Computed values

Compound & Space group & Case & Theory & Remark & Result & measured \\
\hline
Ba2HfZrO6 & P4/mmm & F substituting for O (next to 2 Zr), 1 in 18 & SevenNet-0 (machine-learned potential) & - & substitution energy 0.24 eV & - \\
calcium indate & Fd-3m & - & PBE0@PBE & - & calculated largest gap near E_F 4.294 eV; calculated E_gap (HOMO-LUMO) 4.294 eV & CaIn2O4 (orthorhombic, Pnma): band gap = 3.88 eV (powder, diffuse reflectance) \\
PtNiSi2 & - & thin (010)-oriented layer, slab thickness of about 12 Å, indexed in the ordered cell, Pt atoms nearest the surface replaced with Ir & GGA-PBEsol & - & work function 4.87 eV & - \\
PtNi3Si4 & Pm & Pd substituting for Ni (site 3 of 3), 16.7% Pd & GGA-PBEsol & - & density of states within about 0.4 eV of the Fermi energy 0.311 states/eV per atom & - \\
ordered Na0.5Li0.5I3O8 & P-4 & - & GGA-PBE & doubtful & effective mass of electrons 1.29 m_e & - \\
wurtzite GaN & P63mc & - & r²SCAN & - & calculated VBM–CBM gap 2.35 eV & band gap = 3.44 eV (2H, direct) \\
β-silicon nitride & P63/m & neutral Si vacancy, N-rich limit, 28-atom supercell & PBE+D3 & doubtful: it includes the strain energy of another functional's geometry & formation energy 8.44 eV & - \\
SiP & - & neutral P vacancy (site 3 of 3) in a sheet, 36-atom cell & GGA-PBEsol & doubtful: the k-mesh, or the interpolation on it, may be too coarse & work function 5.25 eV & - \\
(11-20) ordered Cd0.5Zn0.5Se surface & R3m & 8.4 Å thick film & HSE06@PBE & - & EA 4.01 eV & - \\
(0 0 1) MgZr2O5 surface & Cmcm & 10.4 Å thick film & GGA-PBEsol & - & γ_surf 1.63 J/m^2 & - \\
(11-20) silicon dicarbide surface & P-3m1 & 8.7 Å thick film & rev-vdW-DF2 & doubtful: it includes the strain energy of another functional's geometry & γ_surf 2.05 J/m^2 & - \\
rock-salt tantalum carbide & Fm-3m & - & GGA-PBE & doubtful: it includes the strain energy of another functional's geometry & enthalpy of formation -0.64 eV atom⁻¹ & formation enthalpy = -144.8 kJ/mol (face-centred cubic) \\